DFT results

Within r²SCAN, ordered Cd0.5Hg0.5Se (R3m) (-3% biaxial strain parallel to (0001)) is found to have an energy relative to the unstrained structure of 14.37 meV/atom and an average in-plane stress (tensile positive) of -2.552 GPa. Within rev-vdW-DF2, AsAl3B2N6 (P3m1) (under an applied pressure of 6 GPa) is found to have a volumetric strain of -3.397 %. Within GGA-PBEsol, a two-dimensional (2D) nanosheet of vanadium tribromide (in-plane strain: +1.5%, biaxial) is found to have a maximum site-projected spin moment of 1.847 Bohr magnetons. KNaGeF6 (F-43m) (-0.5% biaxial strain parallel to (001)) was studied in GGA-PBE, where its energy relative to the unstrained structure equals 0.172 meV/atom and its average in-plane stress (tensile positive) equals -0.356 GPa. Experiment gives GaPO4 (P3121) a band gap of 7.1 eV. alpha-gallium(III) phosphate was studied in GGA-PBEsol, where its calculated lowest direct band-gap energy E_dir equals 4.918 eV. ErMnAs3 (Pbcm) was studied in GGA-PBE, where its cell volume per atom equals 18.6 A^3/atom. Within DFT-LDA, Be2NiAgAl2 (Pm) (under an applied pressure of 12 GPa) is found to have a N(E) within ~0.4 eV of EF of 0.293 states/eV per atom. Within GGA-PBEsol, a two-dimensional (2D) nanosheet of vanadium oxymonochloride (in-plane strain: -2.4%, biaxial) is found to have a net magnetic moment μ of 0.67 μB/atom.